First-principles data

crystal & symmetry & system & experiment & functional & remark & result \\
\hline
I$_6$PbSrTl$_2$ & C2/m & -3% biaxial strain in the (001) plane & - & DFT (r2SCAN) & - & a 14.88 angstrom; b-axis length 4.560 angstrom; unit-cell edge length c 12.27 angstrom; D$_{calc}$ 5.848 g/cm^3; average nearest-neighbour interatomic distance 3.275 angstrom; shortest I nearest-neighbour distance 3.213 angstrom \\
AlLa$_3$O$_9$Ti$_2$ & P$\bar{3}$m1 & - & - & DFT (PBE) & - & a 5.528 angstrom; unit-cell edge length c 6.781 angstrom; D$_{calc}$ 6.324 g/cm^3; average nearest-neighbour interatomic distance 2.085 angstrom; shortest Al nearest-neighbour distance 1.899 angstrom; longest Al–X distance (X = first-shell neighbor) 1.899 angstrom \\
2H-carborundum & P6$_3$mc & -1.5% uniaxial strain along [11-20] & unstrained SiC (2H wurtzite, P63mc): density 3.2 g/cm³ (single crystal, X-ray density, X-ray diffraction); unstrained SiC (α, wurtzite, P63mc): a = 3.081, c = 5.039 Å & DFT (PBEsol) & - & a 3.073 angstrom; unit-cell edge length c 5.057 angstrom; D$_{calc}$ 3.249 g/cm^3; average nearest-neighbour interatomic distance 1.873 angstrom; shortest C nearest-neighbour distance 1.873 angstrom; longest C–X distance (X = first-shell neighbor) 1.896 angstrom \\
lutetium sesquisulfide (Lu$_2$S$_3$) & R$\bar{3}$c & +2% uniaxial strain along [11-20] & unstrained Lu2S3 (rhombohedral, R-3c): density 6.26 g/cm³ (298 K); unstrained Lu2S3 (ε, Al2O3 structure, R-3c): a = 6.722, c = 18.16 Å & DFT (PBEsol) & - & a 6.661 angstrom; unit-cell edge length c 17.90 angstrom; D$_{calc}$ 6.374 g/cm^3; average nearest-neighbour interatomic distance 2.631 angstrom; shortest Lu nearest-neighbour distance 2.630 angstrom; longest Lu–X distance (X = first-shell neighbor) 2.707 angstrom \\
ordered CaZr$_{0.5}$Ti$_{0.5}$O$_3$ & P4/mmm & - & - & DFT (PBEsol) & - & a 3.993 angstrom; unit-cell edge length c 7.920 angstrom; D$_{calc}$ 4.145 g/cm^3; average nearest-neighbour interatomic distance 2.104 angstrom; minimum distance from Ti to any other atom 1.883 angstrom \\
ordered CdAl$_{1.5}$Ga$_{0.5}$S$_4$ & C2 & +4.5% biaxial strain in the (010) plane & - & DFT (r2SCAN) & - & a 8.273 angstrom; b-axis length 9.541 angstrom; unit-cell edge length c 8.273 angstrom; D$_{calc}$ 3.214 g/cm^3; average nearest-neighbour interatomic distance 2.306 angstrom; shortest Cd nearest-neighbour distance 2.591 angstrom \\
ordered ScAl$_{0.5}$Ga$_{0.5}$O$_3$ & R3 & +2.4% biaxial strain in the (0001) plane & - & DFT (PBEsol) & - & a 5.240 angstrom; unit-cell edge length c 13.21 angstrom; D$_{calc}$ 4.483 g/cm^3; average nearest-neighbour interatomic distance 1.963 angstrom; shortest Ga nearest-neighbour distance 1.959 angstrom; longest Ga–X distance (X = first-shell neighbor) 2.111 angstrom \\
As$_6$GaIn$_5$ & Pm & - & - & DFT (PBE) & - & a 7.497 angstrom; b-axis length 4.322 angstrom; unit-cell edge length c 10.60 angstrom; D$_{calc}$ 5.287 g/cm^3; average nearest-neighbour interatomic distance 2.615 angstrom; lattice parameter β (conventional cell) 90.04 ° \\
HfPt2SeTe5 & P3m1 & - & - & PBE+D3(BJ) & - & a 3.971 angstrom; unit-cell edge length c 16.71 angstrom; D$_{calc}$ 9.352 g/cm^3; average nearest-neighbour interatomic distance 2.711 angstrom \\
ordered Cd$_{0.4}$Hg$_{0.2}$Zn$_{0.4}$S & Cm & - & - & DFT (PBE) & - & a 13.41 angstrom; b-axis length 4.037 angstrom; unit-cell edge length c 9.970 angstrom; D$_{calc}$ 5.038 g/cm^3; average nearest-neighbour interatomic distance 2.442 angstrom; lattice parameter β (conventional cell) 119.0 ° \\
BaCaTi2O6 & P4/mmm & -0.8% uniaxial strain along [110] & - & DFT (r2SCAN) & - & a 3.919 angstrom; unit-cell edge length c 7.863 angstrom; D$_{calc}$ 5.077 g/cm^3; average nearest-neighbour interatomic distance 2.103 angstrom; shortest Ba nearest-neighbour distance 2.757 angstrom; longest Ba–X distance (X = first-shell neighbor) 2.853 angstrom \\
F$_4$LaRb & R$\bar{3}$m & +0.8% biaxial strain in the (0001) plane & - & DFT-LDA & - & a 4.185 angstrom; unit-cell edge length c 21.15 angstrom; D$_{calc}$ 4.664 g/cm^3; average nearest-neighbour interatomic distance 2.402 angstrom; shortest Rb nearest-neighbour distance 2.733 angstrom; longest Rb–X distance (X = first-shell neighbor) 3.024 angstrom \\
bismuth iron oxide (BiFeO$_3$) & R3m & at 8 GPa & BiFeO3 (R3c) at ambient pressure: density 8.37 g/cm³ & DFT (PBEsol) & - & a 5.322 angstrom; unit-cell edge length c 6.657 angstrom; D$_{calc}$ 9.545 g/cm^3; average nearest-neighbour interatomic distance 1.963 angstrom; shortest Bi nearest-neighbour distance 2.303 angstrom; longest Bi–X distance (X = first-shell neighbor) 2.303 angstrom \\
ordered Sn$_{0.5}$Ge$_{0.5}$Se$_{0.5}$Te$_{0.5}$ & Pmc2$_1$ & - & - & r2SCAN+rVV10 & - & a 4.130 angstrom; b-axis length 4.578 angstrom; unit-cell edge length c 11.79 angstrom; D$_{calc}$ 5.926 g/cm^3; average nearest-neighbour interatomic distance 2.647 angstrom; shortest Se nearest-neighbour distance 2.513 angstrom \\
monoclinic AlGaO$_3$ & - & +2.4% biaxial strain in the (010) plane & - & DFT (PBE) & - & a 12.57 angstrom; b-axis length 2.989 angstrom; unit-cell edge length c 5.899 angstrom; D$_{calc}$ 4.459 g/cm^3; average nearest-neighbour interatomic distance 1.835 angstrom; shortest Al nearest-neighbour distance 1.780 angstrom \\
ferric niobate (FeNbO$_4$) & Cmmm & +2% biaxial strain in the (001) plane & - & DFT (PBEsol) & not the ground state & a 6.659 angstrom; b-axis length 6.833 angstrom; unit-cell edge length c 2.995 angstrom; D$_{calc}$ 5.185 g/cm^3; average nearest-neighbour interatomic distance 1.995 angstrom; shortest Nb nearest-neighbour distance 1.990 angstrom \\
MnP-type iridium monosilicide & - & - & a = 5.546 Å (powder, on the paper's own axes), density 13.1 g/cm³ & DFT (r2SCAN) & - & a 5.551 angstrom; b-axis length 3.250 angstrom; unit-cell edge length c 6.285 angstrom; D$_{calc}$ 12.90 g/cm^3; average nearest-neighbour interatomic distance 2.409 angstrom \\
Ba$_2$CoO$_6$Ru & P3m1 & - & - & PBE+U & - & a 5.761 angstrom; unit-cell edge length c 14.16 angstrom \\
CrCuO$_7$P$_2$ & C2 & - & - & PBE+U & - & a 6.701 angstrom; b-axis length 8.278 angstrom; unit-cell edge length c 4.564 angstrom; lattice parameter β (conventional cell) 104.0 ° \\
ordered Hf$_{0.5}$Zr$_{0.5}$S$_{1.5}$Se$_{0.5}$ & P3m1 & - & - & PBE+D3(BJ) & - & a 3.643 angstrom; unit-cell edge length c 11.65 angstrom; D$_{calc}$ 5.518 g/cm^3; average nearest-neighbour interatomic distance 2.567 angstrom; shortest Se nearest-neighbour distance 2.683 angstrom; longest Se–X distance (X = first-shell neighbor) 2.683 angstrom \\
Cu$_5$FeSe$_6$ & P3m1 & +1.5% biaxial strain in the (0001) plane & - & DFT (PBEsol) & - & a 3.895 angstrom; unit-cell edge length c 17.41 angstrom; D$_{calc}$ 6.150 g/cm^3; average nearest-neighbour interatomic distance 2.363 angstrom; shortest Se nearest-neighbour distance 2.337 angstrom; longest Se–X distance (X = first-shell neighbor) 2.434 angstrom \\
Al$_2$BaO$_6$Ti & R32 & at 4 GPa & - & DFT (PBE) & - & a 5.289 angstrom; unit-cell edge length c 13.32 angstrom; D$_{calc}$ 5.174 g/cm^3; average nearest-neighbour interatomic distance 1.929 angstrom; avg. NN distance at the Ti site (3 neighbors) 1.910 angstrom \\
Fe$_{11}$VY & Imm2 & - & - & DFT (PBE) & - & a 4.678 angstrom; b-axis length 8.400 angstrom; unit-cell edge length c 8.469 angstrom \\
MnRb$_2$S$_2$ & Ibam & - & a = 7.119, b = 13.14, c = 6.295 Å (diffraction, on the paper's own axes) & DFT (r2SCAN) & not the ground state & a 7.085 angstrom; b-axis length 13.24 angstrom; unit-cell edge length c 6.392 angstrom; D$_{calc}$ 3.211 g/cm^3; average nearest-neighbour interatomic distance 2.809 angstrom \\
Al$_2$GaSiSr & P$\bar{3}$m1 & +2% uniaxial strain along [1-100] & - & DFT (r2SCAN) & - & a 4.220 angstrom; unit-cell edge length c 15.41 angstrom; D$_{calc}$ 3.397 g/cm^3; average nearest-neighbour interatomic distance 2.691 angstrom; shortest Al nearest-neighbour distance 2.551 angstrom; longest Al–X distance (X = first-shell neighbor) 2.988 angstrom \\
ordered Ga$_{0.2}$Al$_{0.8}$P & Imm2 & -0.5% uniaxial strain along [010] & - & DFT (r2SCAN) & - & a 3.872 angstrom; b-axis length 19.26 angstrom; unit-cell edge length c 5.485 angstrom; D$_{calc}$ 2.700 g/cm^3; average nearest-neighbour interatomic distance 2.366 angstrom; shortest Ga nearest-neighbour distance 2.365 angstrom \\
InNaO$_6$Zr$_2$ & P4/mmm & - & - & DFT (PBEsol) & - & a 4.069 angstrom; unit-cell edge length c 8.175 angstrom; D$_{calc}$ 5.108 g/cm^3; average nearest-neighbour interatomic distance 2.188 angstrom \\
ordered Sn$_{0.5}$Ge$_{0.5}$O$_2$ & P321 & at 0.5 GPa & - & DFT (r2SCAN) & - & a 5.329 angstrom; unit-cell edge length c 9.856 angstrom; D$_{calc}$ 3.499 g/cm^3; average nearest-neighbour interatomic distance 1.814 angstrom; shortest O nearest-neighbour distance 1.719 angstrom; longest O–X distance (X = first-shell neighbor) 1.941 angstrom \\
RbC8 & P6/mmm & -1% uniaxial strain along [0001] & - & DFT-LDA & - & a 4.934 angstrom; unit-cell edge length c 5.454 angstrom; D$_{calc}$ 2.621 g/cm^3; average nearest-neighbour interatomic distance 1.608 angstrom; shortest C nearest-neighbour distance 1.424 angstrom; longest C–X distance (X = first-shell neighbor) 1.425 angstrom \\
CrO$_4$W & P$\bar{4}$2$_1$m & +1.5% biaxial strain in the (110) plane & - & DFT (PBEsol) & - & a 4.711 angstrom; unit-cell edge length c 5.620 angstrom; D$_{calc}$ 7.986 g/cm^3; average nearest-neighbour interatomic distance 1.926 angstrom; shortest O nearest-neighbour distance 1.879 angstrom; longest O–X distance (X = first-shell neighbor) 2.074 angstrom \\
Co$_3$Ni$_2$Si$_{10}$ & Immm & -3% biaxial strain in the (100) plane & - & DFT (PBE) & - & a 3.882 angstrom; b-axis length 5.219 angstrom; unit-cell edge length c 18.47 angstrom; D$_{calc}$ 5.105 g/cm^3; average nearest-neighbour interatomic distance 2.258 angstrom; shortest Si nearest-neighbour distance 2.240 angstrom \\
SrMnGaF7 & C2 & - & - & PBE+U & - & a 11.11 angstrom; b-axis length 10.13 angstrom; unit-cell edge length c 5.553 angstrom; lattice parameter β (conventional cell) 119.2 ° \\